Q: What does PBEsol give for Cu2HgI4 (space group P-42m, no. 111)?
A: The calculated direct gap E_g,dir is 0.371 eV.
When Cu2HgI4 (I-42m) is measured, the band gap is 1.96 eV (film, optical measurement).

Task: estimate the PBEsol result for K2PdBr4 (space group P4/mmm, no. 123) (+1% [001] uniaxial strain).
Answer: calculated direct gap E_g,dir 1.200 eV
Experimentally, unstrained K2PdBr4 (P4/mmm) has an optical gap of 1.82 eV (single crystal, 8 K, optical absorption).

Task: estimate the HSE06@PBE result for AlB2N3 (space group I-4m2, no. 119) (+1% (100) biaxial strain, out-of-plane dimension fixed).
Answer: calculated direct gap E_g,dir 4.952 eV

Task: estimate the GW (G0W0@PBE) result for half-Heusler LiZnP (-1.5% [111] uniaxial strain).
Answer: calculated direct gap E_g,dir 2.386 eV

Q: What does LDA+U give for TiSiO4 (space group I-4, no. 82) (at the lattice parameters of GeSiO4)?
A: The calculated direct gap E_g,dir is 4.871 eV.

Task: estimate the PBE0@PBE result for SnSi7 (space group I-42m).
Answer: calculated direct gap E_g,dir 1.760 eV

Task: estimate the PBEsol result for LuScInN3 (space group I4mm, no. 107).
Answer: calculated direct gap E_g,dir 0.360 eV

Task: estimate the PBEsol result for wurtzite GaP (space group P63mc).
Answer: calculated direct gap E_g,dir 1.296 eV
Experiment gives GaP (P63mc) a band gap of 2.19 eV (nanostructure, film, 10 K, photoluminescence excitation).

Task: estimate the PBEsol0 result for rhombohedral GeTe (-2% [1-100] uniaxial strain).
Answer: calculated direct gap E_g,dir 1.631 eV

Task: estimate the HSE06 result for wurtzite ZnS (biaxial ε_∥ = +2%, (0001) plane).
Answer: calculated direct gap E_g,dir 3.432 eV
In experiments on unstrained ZnS (P63mc), the band gap is 3.87 eV.

Q: What does PBEsol give for InP (biaxial ε_∥ = -0.75%, (001) plane)?
A: The calculated direct gap E_g,dir is 0.575 eV.
Experimentally, unstrained InP (F-43m) has a band gap of 1.35 eV (300 K).

Task: estimate the HSE06@PBE result for CaSiO3 (space group R-3c) (on the lattice of CaCO3).
Answer: calculated direct gap E_g,dir 5.978 eV